Computed values

| Crystal | Symmetry | System | experiment | Functional | Remark | Result |
|---|---|---|---|---|---|---|
| tetragonal barium titanate | - | - | density = 6.02 g/cm³ (perovskite), a = 3.98, c = 4.03 Å (tetragonal) | HSE06 | - | density 6.019 g/cm³; mean distance to the nearest neighbour 2.074 Å; lattice constant a 3.956 Å; lattice constant c 4.110 Å; mean distance from Ba to its 8 nearest neighbours 2.794 Å |
| AuIn | Pnma | - | AuIn (phase not stated): formation enthalpy = -10.8 kcal/mol, or -0.234 eV/atom (298.15 K) | r2SCAN | - | formation energy -0.3 eV/atom |
| Ca4CdSnPb | R-3m | superlattice with 2/2 periodicity | - | PBEsol | - | formation energy -0.6 eV/atom |
| BaSrMgZnN | Pmmm | superlattice with 1/1 periodicity | - | HSE12 | - | density of states within about 0.4 eV of the Fermi level 0.531 states/eV per atom |
| ordered MgSnSb0.5P0.5As | P1 | superlattice with 1/1 periodicity | - | HSE06 | - | hole mass (harmonic mean over directions) 0.202 m_e |
| SrAg2Pd | Cmcm | - | - | PET-OMAD-S (machine-learned potential) | - | volume 21 Å³/atom |
| Al2SeSCl2 | Pm | - | - | PBEsol+D3 | doubtful: it includes the strain energy of another functional's geometry | formation energy -1.3 eV/atom |
| Nb3V3Ru2 | Amm2 | 1 + 1 superlattice | - | LDA (VWN) | - | density of states within about 0.4 eV of the Fermi level 0.756 states/eV per atom |
| Ni3GaTe2 | - | sheet | - | HSE06+D3(BJ) | - | theoretical band gap 0.0 eV |
| HfSnTe4 | P3m1 | 2 + 2 superlattice | - | MACE-MPA-0 (machine-learned potential) | doubtful: it relaxed to a cell whose proportions differ from the given one's by over 8% | volume 35 Å³/atom |
| TiNiPt2Al2 | Amm2 | - | - | PET-OMat-S (machine-learned potential) | - | shear modulus (Hill average) 60.37 GPa; Young's modulus (Hill average) 161.7 GPa; Poisson's ratio (Hill average) 0.339; longitudinal speed of sound in a polycrystal 4.835 km/s; transverse speed of sound in a polycrystal 2.386 km/s; elastic Debye temperature 328.0 K |
| V2FeRu | P4/mmm | superlattice with 1/1 periodicity | - | RPA@PBEsol | doubtful: it includes the strain energy of another functional's geometry | formation energy -0.2 eV/atom |
| RbCs2Cu3P2 | R-3m | - | - | r2SCAN | - | hole mass (harmonic mean over directions) 1.080 m_e |
| AgAuSnO2 | C2/c | - | - | r²SCAN+rVV10 | - | theoretical band gap 0.9 eV |
| YHoGa4 | F-43m | 1 + 1 superlattice | - | PBEsol | - | volume 19 Å³/atom |
| AlGaSSe2 | Imm2 | superlattice with 1/1 periodicity | - | HSE06 | - | density 3.446 g/cm³; mean distance to the nearest neighbour 2.296 Å; lattice constant a 6.966 Å; lattice constant b 7.023 Å; lattice constant c 11.30 Å; mean distance from Ga to its 4 nearest neighbours 2.399 Å |
| ZrTaV2GeSi | Pm | 2 + 2 superlattice | - | PBEsol | - | volume 15 Å³/atom |
| PNBr2 | Cmc2_1 | - | - | PBEsol+D3(BJ) | - | electron effective mass 1.78 m_e |
| BaCa2Mg | P4mm | - | - | HSE06 | - | density of states within about 0.4 eV of the Fermi level 0.900 states/eV per atom; shear modulus (Hill average) 7.23 GPa; Young's modulus (Hill average) 18.85 GPa; elastic constant C11 22.61 GPa; elastic constant C12 10.75 GPa; elastic constant C13 14.77 GPa |
| ZrTiSe4 | C2/m | - | ZrTiSe4 (P2/m): volume = 23.13 Å³/atom (diffraction) | LDA | - | volume 22 Å³/atom |
| Cu3In | Pm-3m | - | - | r2SCAN | - | density of states within about 0.4 eV of the Fermi level 0.279 states/eV per atom |
| CsAuHgTe2 | Cmme | - | - | r2SCAN | - | formation energy -0.6 eV/atom |
| Fe2CoPdNi4 | Pmma | 2 + 2 superlattice | - | PBEsol | - | density 9.487 g/cm³; mean distance to the nearest neighbour 2.449 Å; lattice constant a 5.015 Å; lattice constant b 3.564 Å; lattice constant c 10.02 Å; mean distance from Pd to its 12 nearest neighbours 2.542 Å |
| GaTeSiAs | - | nanosheet, 2L, parallel, top-layer Te over bottom-layer Si | - | rev-vdW-DF2 | - | theoretical band gap 0.7 eV |
| MoSi | Pnma | - | - | r2SCAN | - | density 6.870 g/cm³; mean distance to the nearest neighbour 2.516 Å; lattice constant a 5.813 Å; lattice constant b 3.138 Å; lattice constant c 6.572 Å; mean distance from Si to its 8 nearest neighbours 2.578 Å |
| Ti4CrMoCo2 | Pmma | superlattice with 2/2 periodicity | - | r2SCAN | doubtful: it includes the strain energy of another functional's geometry | formation energy -0.2 eV/atom |
| Ir4Co3Ni3 | P4/mmm | superlattice with 1/1 periodicity | - | PET-OMat-S (machine-learned potential) | - | bulk modulus 200 GPa |
| Cr2Ru3Rh3Zn4 | Pmmm | superlattice with 2/2 periodicity | - | PBEsol | doubtful | magnetic moment 0.2 μB/atom |
| Sr6SeTeS4 | C2 | - | - | r2SCAN | - | volume 30 Å³/atom |
| TiBr2I2 | Cmmm | - | - | r2SCAN | doubtful: it includes the strain energy of another functional's geometry | formation energy -1.2 eV/atom |
| ordered Mo0.5W0.5Fe3 | Amm2 | superlattice with 1/1 periodicity | - | r2SCAN | doubtful | formation energy 0.2 eV/atom |
| ordered Sr0.5Ca0.5Ir | Pmc2_1 | - | - | PET-OMAD-S (machine-learned potential) | - | formation energy -0.2 eV/atom |